Simulation summary

We ran r2SCAN on ZnNa2SiS2Se2 [Fmm2] (ε_biax = +2.4% in the (010) plane, all other strains zero) and found that its theoretical band-gap energy is 1.5 eV.
We ran PBEsol on V2AlC MAX phase [P63/mmc] (+4.5% uniaxial strain along [1-100], other dimensions held) and found that its DOS near EF (about ±0.2 eV) is 0.595 states/eV per atom, its energy relative to the unstrained structure is 24.89 meV/atom and its uniaxial tensile stress (negative in compression) is 14.32 GPa.
We ran BEEF-vdW on Al3RhPtRu [Amm2] and found that its DOS near EF (about ±0.2 eV) is 0.401 states/eV per atom.
When ScY2CdN [P4/mmm] (constrained to the MgY2ScN lattice) is calculated with optB88-vdW, the DOS near EF (about ±0.2 eV) is 0.747 states/eV per atom.
We ran PBEsol on GeSi3C6 [Cm] (at a pressure of 10 GPa) (remark: without LO-TO splitting) and found that its maximum zone-center phonon frequency (no LO-TO splitting) is 1116 cm⁻¹.
We ran HSE12 on HfAuAl [P63/mmc] and found that its elastic constant C33 is 183.7 GPa, its elastic constant C44 is 90.20 GPa, its VRH Poisson's ratio is 0.267, its longitudinal acoustic velocity (polycrystalline average) is 4.516 km/s, its transverse acoustic velocity vT in polycrystalline form is 2.546 km/s and its θD^el is 321.7 K.
When HfSeH2 [R3m] is calculated with PBEsol, the volume per atom is 12 Å3/atom.
As measured, InS (Pnnm) has a highest zone-centre phonon of 317.6 cm⁻¹ (single crystal, 300 K, Raman scattering). When indium(II) sulfide [Pnnm] is calculated with r2SCAN (remark: without LO-TO splitting), the maximum zone-center phonon frequency (no LO-TO splitting) is 338 cm⁻¹.